Computed values

Formula	Symmetry	Case	Theory	Remark	Cell volume per atom [Å³/atom]	lab value
triclinic C₁₀H₄Cl₅NO₂S	P1̄, No. 2	uniaxial strain ε = -3% along [001]	HSE06+D3(BJ)	-	15	unstrained C10H4Cl5NO2S (P-1): volume 15.86 Å³/atom (294 K, diffraction)
trigonal CoNiCu	P3m1, No. 156	at a pressure of 4 GPa	PET-OMat-S (machine-learned potential)	-	11	-
orthorhombic TiNi₃	Pmmn, No. 59	-	vdW-DF-cx	-	11	TiNi3 (P63/mmc): volume 11.67 Å³/atom (diffraction)
trigonal BaPbAu₂As₂	P3̄m1, No. 164	-	PET-OMat-S (machine-learned potential)	-	26	-
tetragonal SrCuAs	P4/nmm, No. 129	-	SevenNet-0 (machine-learned potential)	-	22	-
tetragonal Co₇Ir	I4/mmm, No. 139	-	DFT (PBEsol)	-	11	-
monoclinic InAl₃BN₅	Cm, No. 8	-	HSE06 hybrid DFT	-	10	-
tetragonal Mn₃Ag₂	I4/mmm, No. 139	-	optB86b-vdW	doubtful	14	-
hexagonal NpBr₃	P6₃/m, No. 176	-	SevenNet-0+D3(BJ) (machine-learned potential)	-	29	volume 29.73 Å³/atom (diffraction)
monoclinic InAl₇As₇Sb	Cm, No. 8	-	HSE06 hybrid DFT	-	24	-
orthorhombic Zr₂Li₃Ga	Fmmm, No. 69	-	r2SCAN meta-GGA	-	18	-
tetragonal Al₈Pb	I4/mmm, No. 139	-	r2SCAN meta-GGA	-	18	-
monoclinic BeCuGaTe₃	Cc, No. 9	-	DFT (PBEsol)	-	25	-
orthorhombic Pt₄NiAl₂Si₃	Amm2, No. 38	-	DFT (PBEsol)	-	14	-
triclinic HfNb₃In₂	P1, No. 1	(001) in-plane biaxial strain of -1%	HSE06 hybrid DFT	-	19	-
HfNi2Al5	I4/mmm	-	r2SCAN meta-GGA	-	14	-